First-principles data

FeCoB2 (Pmn21), (001) biaxial strain, ε = +2%; PBEsol; D(E) averaged from about 0.2 eV below to about 0.2 eV above EF: 0.633 states/eV per atom; spin polarisation near the Fermi level: -67.93 %; maximum local spin moment: 1.175 μ_B; strain energy: 9.062 meV/atom; average in-plane stress (tensile positive): 9.911 GPa
Sr2Fe2OS2F2 (I4/mmm), +2% [100] uniaxial strain; PBE; D(E) averaged from about 0.2 eV below to about 0.2 eV above EF: 0.385 states/eV per atom; maximum local spin moment: 3.443 μ_B; strain energy: 1.732 meV/atom; stress along the uniaxial loading direction (positive for tension): 1.904 GPa; vs measured: Sr2Fe2OS2F2 (I4/mmm): ordered moment 3.3 μB (for Fe, give or take 0.1, taking the structure to be a non-collinear two-k one, at 12 to 20 K, by neutron diffraction, on a powder)
PbAl2SnO6 (Fm-3m), keeping the PbTi2SnO6 lattice; r2SCAN; D(E) averaged from about 0.2 eV below to about 0.2 eV above EF: 0.694 states/eV per atom
rock-salt LaSe (Fm-3m); PW91+SOC; D(E) averaged from about 0.2 eV below to about 0.2 eV above EF: 0.649 states/eV per atom; average band velocity magnitude at EF: 6.334 10⁵ m/s